r2SCAN+rVV10 gives Sc substituting for Mg in chalcopyrite MgSiAs2 (space group I-42d) (1 in 16) (remark: doubtful: the moment doesn't fit the electron count, so bands are partly filled on this k-mesh) a M_tot per cell of 0.750 μ_B and a maximum local spin moment of 0.368 μ_B. HSE06 gives EuPt4In (space group F-43m) an electronic density of states near the Fermi level (within about 0.4 eV) of 0.389 states/eV per atom, a spin polarization near EF of 25.03 % and a maximum local spin moment of 6.877 μ_B. AM05 gives S substituting for O (site 3 of 4) in β-Sr2SiO4 (space group P21/c) (1 in 16) (remark: doubtful: it includes the strain energy of another functional's geometry) a substitution energy E_sub of 3.57 eV. mBEEF gives ZrTi3Mo4Ge4 (space group Pm) an electronic density of states near the Fermi level (within about 0.4 eV) of 0.500 states/eV per atom. HSE06 gives Ca4IrO6 (space group R-3c) a calculated largest energy gap near the Fermi level of 2.647 eV, a calculated HOMO-LUMO energy gap ΔEHL of 0.990 eV and a maximum local spin moment of 0.693 μ_B. Experimentally, it has an ordered moment of 0.42 μB (for Ir, taking the moments' arrangement from a calculation, at 4 K, by neutron diffraction, on a powder). SCAN+rVV10 gives a sheet of Ga2TeS (space group P63mc) (1 layer) (remark: doubtful) an ionization energy of 4.97 eV. PBEsol gives a Hf substitutional on Sc (next to 2 Cu and 10 Ga) in Ga9Cu2Sc3 (space group C2/m) (1 in 6) a substitution energy E_sub of 0.73 eV. HSE06 gives a Sc substitutional on Zr in Ir6Zr2B (space group P4/mmm) (1 in 8) a substitution energy E_sub of 0.09 eV. optB86b-vdW predicts that a (110) slab of Al5NiRh2Ru2 (about 8 Å thick) has a work function of 4.91 eV. SevenNet-l3i5 (machine-learned potential) gives an Al substitutional on Si in Sn3Zr5Si (space group P6_3/mcm) (1 in 4) a substitution energy E_sub of 0.82 eV. HSE06 predicts that a RuRb2Cl4Br2(100) slab (space group I4/mmm) (7.1 Å film) has a maximum local spin moment of 1.547 μ_B. r2SCAN gives a CrV4Ti(010) slab (space group C2/m) (6.2 Å film) a work function of 4.75 eV. PET-OMat-S (machine-learned potential) predicts that Pd substituting for Ir (13-fold site) in Ti2Ir6B (space group P4/mmm) (1 in 24) has a substitution energy E_sub of 0.30 eV. PET-MAD-S 1.6 (machine-learned potential) predicts that SrPt2In3 (space group Cmcm) (remark: without LO-TO splitting) has a highest phonon wavenumber at q = 0 (without LO–TO splitting) of 200 1/cm. r2SCAN gives a neutral In-site vacancy (site 3 of 3) in AlIn3N3As (space group Pm) (32-atom cell, from the pure elements) a defect formation enthalpy ΔHf of 1.83 eV. HSE06 gives a neutral Sr-site vacancy in Ga2Zn2SrBa2 (space group R-3m) (28-atom cell) an electronic density of states near the Fermi level (within about 0.4 eV) of 0.703 states/eV per atom. HSE06 predicts that a GaPtTi(11-20) slab (space group P6_3/mmc) (8.7 Å film) has an electronic density of states near the Fermi level (within about 0.2 eV) of 0.415 states/eV per atom. PBEsol gives a Ti2Sr2As2OF2(100) slab (space group I4/mmm) (4.0 Å film) a γ_surf of 0.97 J/m2. PBEsol+DMFT predicts that a neutral Rh vacancy in Ti4RhCo (space group P4/mmm) (24-atom cell) has a largest screened d-shell local moment in the paramagnetic phase of 0.287 μ_B and a largest instantaneous d-shell magnetic moment of 1.646 μ_B. PET-OMat-S (machine-learned potential) predicts that a MnCrVSi(110) slab (space group F-43m) (6.0 Å film) has a γ_surf of 2.32 J/m2. PBEsol gives LiAlS2 (space group I-42d) a length of lattice vector a of 5.581 Å, a c lattice constant of 10.14 Å, a calculated density of 2.063 g cm⁻³, an average distance from each atom to its closest neighbor of 2.305 Å and a mean bond length at the Al site for 4-fold coordination of 2.262 Å. BLYP gives Cd substituting for Cu in chalcopyrite CuGaSe2 (space group I-42d) (25% Cd) a calculated HOMO-LUMO energy gap ΔEHL of 0.000 eV. r2SCAN predicts that CuAgAuY3Mg3 (space group P3) has an electronic density of states near the Fermi level (within about 0.4 eV) of 0.752 states/eV per atom. HSE06 predicts that AgBC4N4 (space group P-43m) has a calculated E_gap of 6.07 eV. PBEsol+DMFT gives a Si substitutional on Ga in GaMnGe (space group P4/nmm) (1 in 8) a largest screened d-shell local moment in the paramagnetic phase of 2.430 μ_B and a largest instantaneous d-shell magnetic moment of 2.913 μ_B. HSE06+D3(BJ) predicts that a Br substitutional on S (site 4 of 6) in SnZrS3Se (space group Cm) (16.7% Br) has an electronic density of states near the Fermi level (within about 0.4 eV) of 0.145 states/eV per atom. PBEsol gives a Mn substitutional on Cr in Al2CuCr (space group P4/mmm) (1 in 8) (remark: doubtful) a M_tot per cell of 10.73 μ_B. r2SCAN predicts that a (110) slab of PbPtHf (about 11 Å thick, with Si for the outermost Pb) has a work function of 4.10 eV. PBEsol predicts that a (110) slab of AuPt2Hf (about 12 Å thick, with Ag for the outermost Au) has an average distance from each atom to its closest neighbor of 2.732 Å, a vertical height h between the lowest and highest atoms of 10.05 Å and a dNN between a substituted site and the rest of the film of 2.835 Å. SevenNet-l3i5 (machine-learned potential) predicts that neutral interstitial O in IrMgO4 (space group P2_1/c) (24-atom cell, from the pure elements) has a defect formation enthalpy ΔHf of 1.65 eV. WC gives a NiRh4(0001) slab (space group R-3m) (10.7 Å film) an electronic density of states near the Fermi level (within about 0.2 eV) of 1.739 states/eV per atom, a spin polarization near EF of -12.06 % and a maximum local spin moment of 0.531 μ_B. r2SCAN predicts that a Ti substitutional on vanadium in GaVHf (space group Imma) (1 in 12) has a substitution energy E_sub of 0.02 eV.